Within r²SCAN, tetragonal CaTiNi₂ (space group P4/mmm, tetragonal) is found to have an atomic volume of 16.3 Å³ per atom.
orthorhombic La₂UO₆ (space group Immm, orthorhombic) was studied in r²SCAN, where its atomic volume equals 14.1 Å³ per atom.
Within r²SCAN, cubic Ru₂ZnSb (space group Fm-3m, cubic) is found to have an atomic volume of 14.8 Å³ per atom.
Li3Cm(BO3)2 (space group P21/c) was studied in r²SCAN, where its atomic volume equals 10.7 Å³ per atom.
Within r²SCAN+rVV10, orthorhombic FrDyCdSe₃ (space group Cmcm, orthorhombic) is found to have an atomic volume of 31.6 Å³ per atom.
tetragonal MoFeRhPt (space group I-4m2, tetragonal) was studied in r²SCAN, where its atomic volume equals 14.1 Å³ per atom.
Within r²SCAN+rVV10, rhombohedral MgHgTe₂ (space group R3m, rhombohedral) is found to have an atomic volume of 34.0 Å³ per atom.
orthorhombic CuInHfTe₃ (space group Pnma, orthorhombic) was studied in r²SCAN+rVV10, where its atomic volume equals 27.9 Å³ per atom.
Within r²SCAN+U+rVV10, VCl3·6H2O (space group P21/c) is found to have an atomic volume of 10.4 Å³ per atom.
tetragonal Sr₃Ca₁₂Zn (space group P4/mmm, tetragonal) was studied in r²SCAN, where its atomic volume equals 42.6 Å³ per atom.
rhombohedral Ca₄RhAu₃ (space group R-3m, rhombohedral) was studied in r²SCAN, where its atomic volume equals 22.5 Å³ per atom.
monoclinic K₂TeBr₆ was studied in r²SCAN+rVV10, where its atomic volume equals 33.0 Å³ per atom. As measured, it has a volume of 33.61 Å³/atom (diffraction).